{"compound": "La2MgSnO6", "space_group": "P21/c", "method": "a hybrid's calculation of manganese's light (HSE06 ΔSCF on r²SCAN+U's structure, scaled to measurement)", "energy of Mn²⁺'s emission [eV]": 1.68}